Calculated properties

We ran SCAN on zirconium dialuminide (P6/mmm, hexagonal) and found that its mean atomic volume is 18 Å³ per atom.
We ran r²SCAN+D3(BJ) on HfSn4S6Se4 (P3m1, trigonal) (+1.5% (0001) biaxial strain) and found that its mean atomic volume is 25 Å³ per atom.
As measured, Sb2S3 (Pnma) has a volume of 24.38 Å³/atom (293 K, diffraction). We ran optB88-vdW on antimony sulfide (Pmn2_1, orthorhombic) and found that its mean atomic volume is 30 Å³ per atom.
When CoTeI (Pmmn) (+0.8% uniaxial strain along [100]) is calculated with rVV10, the mean atomic volume is 27 Å³ per atom.
When NbWGe2Si2 (P4mm, tetragonal) is calculated with PBEsol, the mean atomic volume is 15 Å³ per atom.
We ran r2SCAN on ordered Sc0.75Ga0.25N (Pmmn, orthorhombic) and found that its mean atomic volume is 11 Å³ per atom.
In experiments on CuAlSe2 (I-42d), the volume is 21.54 Å³/atom (diffraction). We ran r2SCAN on CuAlSe2 (P3m1) and found that its mean atomic volume is 22 Å³ per atom.
When HfCrN (P4/nmm, tetragonal) is calculated with PET-OMat-S (machine-learned potential), the mean atomic volume is 12 Å³ per atom.
We ran PBEsol on Cd2Hg4Se3S3 (P1, triclinic) and found that its mean atomic volume is 27 Å³ per atom.
When TaAu5 (Cmmm, orthorhombic) is calculated with HSE06, the mean atomic volume is 18 Å³ per atom.
We ran PET-OMAD-S (machine-learned potential) on ordered RbBr0.75I0.25 (Cmmm, orthorhombic) and found that its mean atomic volume is 42 Å³ per atom.
We ran PBEsol on CaSnF6 (Fm-3m, cubic) (under 4 GPa) and found that its mean atomic volume is 18 Å³ per atom.
We ran PET-OMat-S (machine-learned potential) on BaCa2SeO6 (R-3, rhombohedral) (+2% (0001) biaxial strain) and found that its mean atomic volume is 15 Å³ per atom.
When La2AsTe (P4/mmm, tetragonal) is calculated with N12, the mean atomic volume is 31 Å³ per atom.
We ran PBEsol on In2Si2S3O3 (P1, triclinic) and found that its mean atomic volume is 17 Å³ per atom.
When Mo2PtNi (Pmm2) is calculated with BEEF-vdW, the mean atomic volume is 15 Å³ per atom.